Within SevenNet-l3i5 (machine-learned potential), Mg₄ZnSe₅ (R3m, #160) is found to have a C44 of 15.57 GPa, a Poisson's ratio from the Hill-averaged bulk and shear moduli of 0.325, a polycrystalline longitudinal sound velocity of 4.448 km/s, a polycrystalline shear wave velocity of 2.267 km/s and a Debye temperature from elastic constants of 254.1 K.

Ba₂V₃O₉ (P2₁, #4) ((001)-plane biaxial strain: +1%) was studied in SevenNet-0 (machine-learned potential) (remark: without LO-TO splitting), where its top zone-centre optical mode equals 867 cm-1.

Within DFT-HSE06, BaMg₂In₂ (I4/mmm, #139) (fixed BaMg₂Au₂ cell) is found to have a computed bandgap of 0.00 eV.

RbHgScF₆ (P312, #149) was studied in HISS+SOC, where its compression modulus equals 27 GPa.

yttrium orthoaluminate (YAlO₃) (Imma, #74) (uniaxially strained by -2% along [100]) was studied in DD-r2SCANH+SOC, where its computed bandgap equals 7.23 eV.

Within DFT-PBEsol, InAl₄AsSb₄ (R3m, #160) is found to have an enthalpy of formation of -0.14 eV/atom.

Within DFT-r2SCAN, BaSrPI (R3m) is found to have a low-frequency dielectric constant of 11.3.

Within EAM (force field), ZrPd₃Au₂ (Cmmm, #65) ((001)-plane biaxial strain: +2%) is found to have a lowest ω_opt(Γ) (< 0 if imaginary) of 65.95 cm-1.

BaSrBr₂I₂ (Imma, #74) was studied in TPSS, where its computed bandgap equals 3.84 eV.

Within HISS, WMnAl (I4mm, #107) is found to have a Debye temperature from elastic constants of 496.8 K.

Within DFT-HSE06, Ba₄Zn₃AgGe₄ (I-42m, #121) is found to have a lowest ω_opt(Γ) (< 0 if imaginary) of 46.25 cm-1.

Within MACE-MPA-0+D3(BJ) (machine-learned potential), Cs₂SrMg₂S₄ (C2/m, #12) (+1.6% (001) biaxial strain, out-of-plane dimension fixed) is found to have a strain energy of 3.014 meV per atom and a mean in-plane stress σ_∥ (positive = tensile) of 1.000 GPa.

Within DFT-r2SCAN, thortveitite (Sc2Si2O7) (C2/m) (+3% biaxial strain in the (100) plane) is found to have a V/N of 11.9 Å³/atom. Experimentally, unstrained Sc2Si2O7 (C2/m) has a volume of 11.47 Å³/atom (diffraction).

Within rMS-RPBEl, V₆N₂O (P-31m, #162) is found to have a V/N of 10.6 Å³/atom.

InAl3N3P (Pm) (-0.75% biaxial strain in the (001) plane) was studied in LAK, where its computed bandgap equals 0.60 eV.

In₃Al₃Sb₂As₄ (P3m1, #156) (2 GPa) was studied in PET-OMAD-S+D3(BJ) (machine-learned potential), where its lowest ω_opt(Γ) (< 0 if imaginary) equals 25.96 cm-1.